## Zr2TiC3 (space group Immm), (001) surface, 4.9 Å film
DFT (PBE) results
average nearest-neighbor distance: 2.213 Å
distance between the top and bottom atomic planes of the slab: 3.064 Å
closest atom–atom distance: 2.194 Å

## BiSbTe3 (space group P2/m), two-dimensional structure, 2 layers
optB88-vdW results
E_vac − E_CBM: 4.6 eV

## clinoenstatite-type magnesium metagermanate, (001) surface, 5.1 Å film
DFT (PBEsol) results
remark: doubtful: the cells may differ in a second way, such as a distortion that only some of them made, so their differences needn't come from the stated change
surface formation energy: 1.2 J/m²

## elemental silver (space group Fm-3m)
WC results
average volume per atom: 17 Å³/atom
lab value: volume = 17.06 Å³/atom (diffraction)

## Zr2AlRu3 (space group P-3m1)
r2SCAN meta-GGA results
near-Fermi-level density of states (DOS, window half-width ≈ 0.4 eV): 0.359 states/eV per atom

## In5GaAs6 (space group Cm)
r2SCAN meta-GGA results
remark: doubtful: it includes the strain energy of another functional's geometry
formation energy: -0.4 eV/atom

## Hf3TiS8 (space group P-3m1), two-dimensional structure, 3 layers
HSE06 hybrid DFT results
ionization potential: 6.7 eV

## marcasite-type copper diselenide, (010) surface, 12.2 Å film
DFT (PBEsol) results
surface formation energy: 0.3 J/m²

## PtSeTe (space group P3m1)
rev-vdW-DF2 results
near-Fermi-level density of states (DOS, window half-width ≈ 0.4 eV): 0.341 states/eV per atom

## Zr3WMo2N6 (space group R3)
RPBE results
remark: doubtful: it includes the strain energy of another functional's geometry
formation energy: -0.7 eV/atom

## Ir3Ge7-type molybdenum antimonide
DFT-LDA results
near-Fermi-level density of states (DOS, window half-width ≈ 0.4 eV): 0.840 states/eV per atom

## TaMoCN (space group P-6m2), chlorine substituting for nitrogen, 1 in 8
DFT (PBEsol) results
cell parameter a: 3.678 Å
unit cell dimension c: 4.337 Å
average bond length at the dopant site (5 nearest neighbors): 2.648 Å
volume change per atom: 4.894 %

## AlInN2 (space group P4/mmm)
DFT (PBEsol) results
cell parameter a: 3.115 Å
unit cell dimension c: 4.406 Å
density: 6.597 g/cc
average nearest-neighbor distance: 2.202 Å
closest atom–atom distance: 2.202 Å

## GaAlAs2 (space group P3m1), neutral Al vacancy (site 2 of 3), 48-atom cell
DFT (PBEsol) results
remark: doubtful: the moment doesn't fit the electron count, so bands are partly filled on this k-mesh
total magnetization of the cell: 0.664 Bohr magnetons
largest local magnetic moment (spin contribution): 0.100 Bohr magnetons

## silver sulphide (space group Cmcm), (010) surface, 11.1 Å film
PET-OMat-S (machine-learned potential) results
surface formation energy: 0.1 J/m²

## CoPdGeSi (space group P21)
MACE-MPA-0 (machine-learned potential) results
average volume per atom: 14 Å³/atom